Simulation summary

hexagonal GaSe (space group P-6m2), 2D sheet, 4-layer by HSE06@PBE -> theoretical bandgap energy 1.80 eV [experimental value: GaSe (trilayer, P-6m2): band gap 2.3 eV (few layers, film, 3 layers, scanning tunnelling spectroscopy)]
cubic Cr (space group Im-3m), (0 0 1) surface, slab thickness = 5.6 Å by PBEsol (remark: doubtful) -> E_surf 3.95 J/m2 [experimental value: Cr (bcc, Im-3m): mean surface energy 2.2 J/m²]
orthorhombic TiSi (space group Cmmm), (0 1 0) surface, slab thickness = 6.3 Å by AM05 -> N(E) within ~0.2 eV of EF 0.752 states/eV per atom
Hf3CN2 (space group Immm) by MACE-MPA-0 (machine-learned potential) -> G_VRH 181.6 GPa, modulus of elasticity (Hill average) 451.9 GPa, maximum phonon frequency at Γ (simulation cell) 558.3 cm-1, alloy formation enthalpy from the Fm-3m parent compounds HfN and HfC -64.48 meV atom⁻¹, Hill-averaged Poisson ratio 0.244, longitudinal wave speed cL in a polycrystal 6.319 km s⁻¹
monoclinic RhRu (space group C2), (1 0 0) surface, slab thickness = 12.6 Å by r²SCAN -> N(E) within ~0.2 eV of EF 1.081 states/eV per atom
α-cristobalite-like CO₂ (space group P4₁2₁2), (0 0 1) surface, slab thickness = 9.9 Å by r²SCAN -> electron affinity (EA) 3.18 eV
orthorhombic Sb₂Se₃ (space group Pnma), 2D sheet, 3-layer by r2SCAN+rVV10 -> ionization energy 5.16 eV [experimental value: Sb2Se3 (orthorhombic, Pbnm setting, Pnma): ionisation energy 5.13 eV ((100) face, XPS valence band edge and secondary electron cut-off)]
monoclinic Be₂Na₂O₃ (space group P2₁/c), (0 0 1) surface, slab thickness = 7.4 Å by HSE06@PBE -> theoretical Eg (direct) 4.639 eV
ZrTiN2 (space group R-3m), neutral Zr vacancy, 32-atom cell, from the pure elements by optB86b-vdW (remark: doubtful: it includes the strain energy of another functional's geometry) -> defect formation energy 2.93 eV
orthorhombic SnAuNi₂ (space group Cmcm) by PET-OMat-S (machine-learned potential) -> V/N 14.9 Å3/atom
cubic LiNb (space group Pm-3m) by PBE -> N(E) within ~0.4 eV of EF 0.670 states/eV per atom
tetragonal Al₂GaAs₃ (space group I-4m2), (1 0 0) surface, slab thickness = 4.0 Å by PBE -> theoretical Eg (direct) 1.803 eV
trigonal Pt₂SSe₂Te (space group P3m1), neutral Va(Pt) defect (next to 6 Se), 24-atom simulation cell, with respect to the elemental phases by r2SCAN+rVV10 (remark: doubtful: it includes the strain energy of another functional's geometry) -> defect formation energy 2.95 eV
orthorhombic NiGe (space group Pnma), (0 1 0) surface, slab thickness = 5.1 Å by PBEsol -> WF 4.56 eV
rhombohedral ZrHf₂S₆ (space group R-3), 2D sheet, 2-layer by CHGNet 0.3.0+D3(BJ) (machine-learned potential) -> cleavage energy Ecl 0.37 J/m2
A-type La₂O₃, neutral Va(O) defect (4-fold site), in-plane strain: +1.5% biaxial, plane: (0001), cell size: 30 atoms, μ_La at the La-rich limit by LDA (remark: doubtful: it includes the strain energy of another functional's geometry) -> defect formation energy 0.90 eV
MgZnSn2O6 (space group R3) by r2SCAN+D3(BJ) -> V/N 11.2 Å3/atom
tetragonal Nb₂TaHfC₄ (space group P4/mmm), Sn(Ta) defect, 1 out of 4 by PBE (remark: doubtful: it includes the strain energy of another functional's geometry) -> energy of substitution 5.39 eV
rhombohedral Al₅P₃As₂ (space group R3m), (11-20) surface, slab thickness = 5.9 Å by PBE -> ionization energy 5.46 eV
fluorite-type PbF₂, Sb(Pb) defect, 1 out of 8 by PBE0@PBE (remark: doubtful) -> theoretical largest Eg near the Fermi energy 2.707 eV [experimental value: undoped PbF2 (CaF2 type, Fm-3m): band gap 5.0 eV (approximate)]
ZnSiN2 (space group R3m) by PBE (remark: doubtful) -> direction-averaged optical dielectric constant 6.368
trigonal Zn₂SeTe (space group P3m1), (11-20) surface, slab thickness = 8.3 Å by RPBE -> theoretical bandgap energy 2.04 eV [experimental value: bulk ZnSe0.5Te0.5 (alloy, F-43m): band gap 2.12 eV]
cubic perovskite ZrBaO₃, neutral Va(Ba) defect, 40-atom simulation cell, with respect to the elemental phases by PBE -> defect formation energy 8.07 eV
rhombohedral CuCo (space group R-3m) by r²SCAN -> N(E) within ~0.2 eV of EF 0.522 states/eV per atom, mean carrier speed at the Fermi energy 5.319 10⁵ m/s, spin polarization around the Fermi energy -47.69 %, maximum local spin moment 1.911 μB